PET-OMat-S (machine-learned potential) run on monoclinic CdHg4ZnTe6 (Cm) (remark: without LO-TO splitting) finished: highest zone-center phonon = 152 cm-1
PET-OMat-S (machine-learned potential) run on MoTe2, sheet, +1% biaxial strain in its plane (remark: without LO-TO splitting) finished: highest zone-center phonon = 289 cm-1
r2SCAN run on tetragonal BaPbSn2O6 (P4/mmm), [110] axis strained uniaxially by +1.6% finished: mean transverse strain = -0.389 %
PBEsol run on rhombohedral YSc2Al2N5 (R3m), biaxial ε_∥ = -1%, (0001) plane finished: energy relative to the unstrained cell = 3.476 meV/atom, mean in-plane stress, positive in tension = -5.109 GPa
r2SCAN+D3(BJ) run on trigonal Al3B5N8 (P3m1) finished: volume = 10.1 Å³/atom
PET-OMat-S (machine-learned potential) run on tetragonal LaAgCoGe2 (I-4m2) finished: bulk modulus = 90 GPa
r2SCAN+rVV10 run on cubic ZrO2 (Fm-3m), at a pressure of 3 GPa finished: volume = 10.8 Å³/atom [observed: ZrO2 (Fm-3m) at ambient pressure: volume 10.99 Å³/atom (diffraction)]
PBEsol run on monoclinic SnGe5N8 (Pm) finished: theoretical band gap = 1.57 eV
r2SCAN run on cubic perovskite AlBiO3 (Pm-3m) finished: shear modulus (Hill average) = 130.1 GPa, Young's modulus (Hill average) = 323.6 GPa, elastic constant C11 = 348.7 GPa, elastic constant C12 = 141.5 GPa, elastic constant C44 = 151.4 GPa
PW91 run on Cd2HgS2Se (Imm2) finished: theoretical band gap = 0.28 eV
PET-MAD-S 1.6+D3(BJ) (machine-learned potential) run on rhombohedral Al4GaN5 (R3m) finished: volume = 10.5 Å³/atom
LDA run on orthorhombic GaBN2 (Aem2) (remark: doubtful: it includes the strain energy of another functional's geometry) finished: formation energy = -1.02 eV/atom
HSE06 run on SnHfS2Se2, sheet (remark: doubtful: the step to a band edge, which was taken from another method's bands, may not hold here) finished: electron affinity = 6.17 eV
SevenNet-0 (machine-learned potential) run on triclinic LiBiV4O12 (P-1), at a pressure of 5 GPa finished: volume = 11.6 Å³/atom
LDA run on tetragonal PbSiGe2 (P-4m2), (001)-plane biaxial strain: +1%, cell clamped out of plane finished: theoretical band gap = 0.00 eV
LDA run on cubic SnSi3C4 (P-43m) finished: formation energy = 0.07 eV/atom